Computed values

GaAl7As8 in Pmm2, no. 25 | PBEsol | theoretical minimum direct band gap 1.321 eV
cyclododecasulfur (S), pressurized to 3 GPa | rev-vdW-DF2 | average volume per atom 21.5 A^3/atom [experiment: S (Pnnm) at ambient pressure: volume = 26.05 Å³/atom (diffraction)]